Simulation summary

Te-I
functional: HSE06@PBE
theoretical lowest direct band-gap energy E_dir: 0.583 eV
observed: band gap 0.33 eV (298 K)

ordered W₀.₇₅Mo₀.₂₅Se₂ [#187], under biaxial strain of -2% in the (0001) plane
functional: HSE06@PBE
theoretical lowest direct band-gap energy E_dir: 2.180 eV

La₂PbS₄ [#122]
functional: HSE06@PBE
theoretical lowest direct band-gap energy E_dir: 3.599 eV

HgS [P63mc]
functional: PBE0
theoretical lowest direct band-gap energy E_dir: 0.894 eV
observed: HgS (hexagonal, P3121): band gap 2.0 eV (300 K)

GaLi₃N₂ [#141]
functional: DFT-PBE
theoretical lowest direct band-gap energy E_dir: 1.490 eV
observed: GaLi3N2 (Li3AlN2 type, Ia-3): optical gap 4.15 eV (298 K, optical absorbance and photoacoustic)

OZn [#216], under biaxial strain of +3% in the (111) plane
functional: hybrid DFT (HSE06)
theoretical lowest direct band-gap energy E_dir: 2.063 eV
observed: unstrained OZn (zinc blende, F-43m): band gap 3.27 eV

orthorhombic Ba₂In₂O₅, uniaxial [100] strain of -1.5%
functional: HSE06@PBE
theoretical lowest direct band-gap energy E_dir: 2.317 eV
observed: Ba2In2O5 (Ima2): optical gap 2.94 eV (at an unstated temperature, by diffuse reflectance spectroscopy, on a polycrystal)

Al₂As₂GaP [#8], uniaxial [100] strain of +1.2%
functional: DFT-PBE
theoretical lowest direct band-gap energy E_dir: 1.500 eV